Calculated properties

[PBEsol+D3(BJ)] ordered SnS₀.₅SeTe₀.₅ [P3m1], biaxially strained by +2% in the (0001) plane, cell otherwise fixed: average DOS within approximately ±0.2 eV of the Fermi level = 0.212 states/eV per atom
[PBE] Ta₃Co₈Al [C2/m], at 3 GPa: distance from tantalum to the furthest atom in its first coordination sphere = 2.806 Å, volumetric strain = -1.251 %
[PBE] KCu₂AuO₂ [Imm2]: mass density = 5.555 g/cc, mean nearest-neighbour distance = 2.091 Å, unit-cell edge length a = 3.734 Å, lattice constant b = 4.442 Å, c-axis lattice parameter = 14.24 Å, average distance from the Cu site to its first coordination shell = 2.139 Å
[PBE] AlIn2GaO6 [R3]: shear modulus (VRH average) = 76.32 GPa, Young's modulus (Voigt–Reuss–Hill average) = 200.1 GPa, second-order elastic constant C11 = 311.8 GPa, second-order elastic constant C12 = 151.6 GPa, second-order elastic constant C13 = 104.5 GPa
[PBE] MgCdS2 [P3m1], -1% uniaxial strain along [1-100]: energy difference ΔE with respect to the unstrained lattice = 0.442 meV atom⁻¹, uniaxial stress σ (positive in tension) = -0.502 GPa
[WC] covellite CuS: average DOS within approximately ±0.4 eV of the Fermi level = 0.295 states/eV per atom
[PBE] In2ClI [P4/mmm]: CBM effective mass = 0.38 mₑ
[r2SCAN] ordered Ga₀.₈₇₅Al₀.₁₂₅N [Cm]: formation enthalpy = -0.77 eV atom⁻¹
[PBEsol] ordered Cd₀.₂Hg₀.₂Zn₀.₆Te [Cm], Cm-type order, 67% pairs of dissimilar atoms: mean atomic volume = 30.2 Å³ per atom
[revPBE+SOC] SbP, isolated sheet, in-plane ε_xx = ε_yy = +1.5% (remark: doubtful): electron affinity = 3.87 eV
[CHGNet 0.3.0+D3(BJ) (machine-learned potential)] KYS2 [R-3m], at 3 GPa: lowest q = 0 optical phonon frequency ν_opt (minus sign if imaginary) = 106.6 1/cm
[SevenNet-0 (machine-learned potential)] InGaNSb [Pmm2] (remark: doubtful: it relaxed to a cell whose proportions differ from the given one's by over 8%): mean atomic volume = 22.6 Å³ per atom
[PBE] ordered Mg₀.₇₅Zn₀.₂₅O [P6̄m2]: formation enthalpy = -2.36 eV atom⁻¹
[RPBE] Co₂AlNi [P6̄m2] (remark: doubtful: it includes the strain energy of another functional's geometry): formation enthalpy = -0.04 eV atom⁻¹
[WC] Ni₄AuAgSn₄ [Pm]: average DOS within approximately ±0.2 eV of the Fermi level = 0.356 states/eV per atom
[MACE-MPA-0 (machine-learned potential)] Co₄Hf₄Si₇ [I4/mmm], -1% [001] uniaxial strain: mean atomic volume = 13.7 Å³ per atom
[AM05] TaMnMoP₃ [R3], in the unit cell of TaWMoP₃: average DOS within approximately ±0.2 eV of the Fermi level = 0.743 states/eV per atom, spin polarization near E_F = 19.47 %, maximum local spin moment = 1.945 μ_B
[PBEsol] Hf₂TiC₃ [I4/mmm]: formation enthalpy = -0.93 eV atom⁻¹
[LDA] K₂SeO [P6₃mc]: mean atomic volume = 22.4 Å³ per atom
[HSE06@PBE] ordered Cs₀.₅Rb₀.₅GaBr₀.₅Cl₂.₅ [Imm2]: theoretical minimum direct energy gap = 2.667 eV
[r2SCAN+rVV10] VN [P6₃/mmc]: average DOS within approximately ±0.4 eV of the Fermi level = 0.445 states/eV per atom
[vdW-DF-C09] cubic Li₃Sb: shear modulus (VRH average) = 28.69 GPa, Young's modulus (Voigt–Reuss–Hill average) = 67.70 GPa, second-order elastic constant C11 = 49.61 GPa, second-order elastic constant C12 = 28.03 GPa, second-order elastic constant C44 = 53.88 GPa
[PET-MAD-S 1.6 (machine-learned potential)] B₃As₂Sb [Imm2]: Debye temperature from elastic constants = 577.5 K
[MACE-MPA-0 (machine-learned potential)] ordered Mg₀.₂Cd₀.₈O [I4̄]: lowest q = 0 optical phonon frequency ν_opt (minus sign if imaginary) = 80.17 1/cm
[PBEsol] ZrAu₂ [I4/mmm]: average DOS within approximately ±0.2 eV of the Fermi level = 0.545 states/eV per atom, average Fermi velocity = 2.422 10⁵ m/s
[PBEsol] GaAl₆N₇ [R3m], ε_biax = -1% in the (0001) plane: theoretical minimum direct energy gap = 3.267 eV
[GW (G0W0@PBE)] SiZrO₄ [I4̄m2]: theoretical minimum direct energy gap = 5.359 eV
[LDA] fluorite-type CoSi2 [Fm-3m], +1% uniaxial strain along [111]: average DOS within approximately ±0.2 eV of the Fermi level = 0.335 states/eV per atom, average Fermi velocity = 7.569 10⁵ m/s, energy difference ΔE with respect to the unstrained lattice = 0.829 meV atom⁻¹, uniaxial stress σ (positive in tension) = 2.275 GPa
[MACE-MPA-0 (machine-learned potential)] ordered Pd₂Ge₀.₅Si₀.₅ [P6̄m2], at 6 GPa: mean atomic volume = 14.4 Å³ per atom
[GW (G0W0@PBE)] HgO [P3221], -1.5% biaxial strain in the (0001) plane: theoretical band gap E_g = 2.04 eV; vs lab value: unstrained HgO (Pnma): band gap 2.2 eV (at an unstated temperature)
[PBEsol] Ca₂NH [P3̄m1]: mass density = 2.501 g/cc, mean nearest-neighbour distance = 2.445 Å, unit-cell edge length a = 3.465 Å, c-axis lattice parameter = 6.076 Å, ⟨d_NN⟩ (H site, 6-fold coordination) = 2.668 Å
[LDA] Mn2AlC2 [Cmmm]: average DOS within approximately ±0.2 eV of the Fermi level = 0.750 states/eV per atom, maximum local spin moment = 0.001 μ_B